According to r²SCAN, tetragonal La3AgIn2Te8 in I-42d has a volume of 35 Å³/atom.
According to r²SCAN, Li3MgZrNb3W4O24 in Pmm2 (remark: without LO-TO splitting) has a highest zone-center phonon frequency of 966 cm-1.
At the r²SCAN level, W8N in Fmm2 shows a net magnetic moment of 0.0 μB/atom.
At the r²SCAN level, MnAg3 in Cmmm shows a shear modulus of 36 GPa and a Young's modulus of 96 GPa.
Experimentally, CaTe (Fm-3m) has a volume of 31.93 Å³/atom (diffraction). According to r²SCAN, B1 CaTe has a volume of 32 Å³/atom.
According to r²SCAN, orthorhombic Ba2GeAs2P2 in I212121 (temperature: 600, phases: crystal) has a volume of the crystal at 600 K, by ab initio dynamics of 29.11 Å³ per atom.
At the r²SCAN+rVV10 with the gap of G0W0@r²SCAN, with independent particles level, triclinic As2O2S in P1 (gap: G0W0, wavelength: 193, period: 100, width: 30, height: 150) shows a film's refractive index n at 193 nm of 2.46 and a film's extinction coefficient k at 193 nm of 1.20.
According to r²SCAN+rVV10, tetragonal MgHgCd2Se4 in I-42m has a net magnetic moment of 0.0 μB/atom.
At the r²SCAN level, CsHgAlTe3 in C2/c shows a shear modulus of 9 GPa and a Young's modulus of 25 GPa.
According to r²SCAN, rhombohedral Pd3H2 in R-3c has a bulk modulus of 134 GPa.
At the anisotropic Eliashberg theory in r²SCAN level, orthorhombic TiVC2 in Pmmn (spin-orbit: if heavy) shows a superconducting temperature by anisotropic Eliashberg theory in r2SCAN, with any correction for spin-orbit coupling of 13.7 K.
At the r²SCAN+rVV10 level, MgAl2Se4 in Fd-3m shows a density of 4.24 g/cm³ and a cohesive energy of 3.99 eV/atom.
At the r²SCAN level, trigonal Hf4TaCuSn3 in P-31m shows a volume of 20 Å³/atom.
According to r²SCAN, Nb7N8 in Fm-3m has a shear modulus of 140 GPa and a Young's modulus of 362 GPa.
At the Meep, on r²SCAN+D4 level, trigonal Mg2Hf2Te4IBr3 in P3m1 (gap: HSE06, wavelength: 193, period: 100, width: 30, height: 150) shows a wire-grid extinction ratio at 193 nm of 50.2 dB and a wire-grid transmittance at 193 nm of 27 %.
According to HSE, tetragonal AlTa8IO25 in I-4 has a net magnetic moment of 0.0 μB/atom.
At the r²SCAN+rVV10 level, tetragonal NaTe2 in I4/mmm shows a volume of 32 Å³/atom.
At the r²SCAN level, cubic Li3Pt4Ge in Im-3m shows a bulk modulus of 154 GPa.
According to GGA-PBEsol, Nb5TcNi2B6 in Amm2 has a phonon-limited resistivity at 300 K of 32 μΩ cm.
At the r²SCAN, for the best-conducting or the mean polarisation level, monoclinic Sc7O2N5 in C2/m shows an energy of the lowest plasmon for the best-conducting or the mean polarisation of 1.99 eV.
At the r²SCAN level, Y5Mg4In17Sn4N30 in P3 shows a shear modulus of 51 GPa and a Young's modulus of 136 GPa.
At the GGA-PBEsol level, YNiAs in P63/mmc shows a net magnetic moment of 0.0 μB/atom.
At the r²SCAN level, YBO3 in R-3c shows a mean linear thermal expansion at 300 K in the full quasi-harmonic approximation by r2SCAN of 2.4 10⁻⁶/K, a share of the positive part of the expansion at 300 K that modes with a negative Grüneisen parameter cancel, by r2SCAN of 44 % and a ratio of the lattice thermal conductivity to the linear expansion at 300 K in r2SCAN of 2.70 MW/m.
At the r²SCAN level, rhombohedral TlScO3 in R3c shows a net magnetic moment of 0.0 μB/atom.